- FeRhAl2 (P4/mmm, #123): DFT-PBEsol longitudinal acoustic velocity (polycrystalline average) 7.093 km s⁻¹, polycrystalline transverse sound velocity 4.067 km s⁻¹, Debye characteristic temperature from elastic data 583.1 K
- LaSF (P-6m2, #187), O on the F site, 1 of 18 replaced: DFT-HSE06 calculated widest DOS gap near the Fermi level E_F 2.555 eV; vs observed: undoped LaSF (P4/nmm): band gap 2.71 eV (powder, diffuse reflectance)
- BiSb3S2Se4 (Pm, #6): r2SCAN+D3(BJ) Hill-averaged shear modulus G_H 15.26 GPa, Hill-averaged Young's modulus 37.99 GPa, Sb2SSe2–Bi2SSe2 mixing energy (R3m endmembers as reference) -0.832 meV/atom, Poisson's ratio (Hill) 0.245
- Mg2Sc2Cu (I4/mmm, #139), neutral vacant Mg site, 25-atom simulation cell, with respect to the elemental phases: DFT-HSE06 (remark: doubtful: it includes the strain energy of another functional's geometry) defect formation enthalpy ΔH_f 1.37 eV
- ZrRhCuIn, film, in (110) orientation,, thickness ~9 Å, Au replacing the outermost Cu atoms: vdW-DF-cx WF 4.24 eV
- IrPt2, film, in (10-10) orientation,, roughly 12 Å in thickness, a {211} face of the cubic parent, outermost platinum substituted with nickel: PBEsol+DMFT maximum long-time d-shell magnetic moment in the paramagnetic phase 0.558 μB, instantaneous d-shell moment (maximum over sites) 1.060 μB, mass enhancement m*/m 1.304
- YGe2NbO6 (Amm2), (010) surface, 9.3 Å film: HISS IP 7.30 eV
- KCdCO3F (P-6c2, #188), Cl on the O site, 1 of 18 replaced: DFT (LDA) (remark: doubtful: it includes the strain energy of another functional's geometry) substitution energy 4.56 eV
- Gd2O3, film, in (11-20) orientation,, thickness ~7 Å, La replacing the outermost Gd atoms: HISS calculated electronic band gap 4.15 eV
- Ag2RhBr6 (P-31m, #162), two-dimensional structure, 1 layer thick: r2SCAN+D3(BJ) mean nearest-neighbour distance 2.557 angstrom, vertical height h between the lowest and highest atoms 2.934 angstrom, cell length a 6.764 angstrom
- fcc Co: BLYP mean density of states in a window of roughly ±0.4 eV centred on E_F 1.152 states/eV per atom, DOS spin polarization near E_F -68.30 %, maximum local spin moment 1.675 μB; vs observed: Co (cubic close-packed (fcc), nanocrystalline, Fm-3m): ordered moment 1.8 μB (film, 21.6 nm, for Co, 300 K, SQUID magnetometry)
- Sc6Ga2N(111) (Fm-3m, #225), thickness t = 10.0 Å: DFT-HSE06 WF 3.85 eV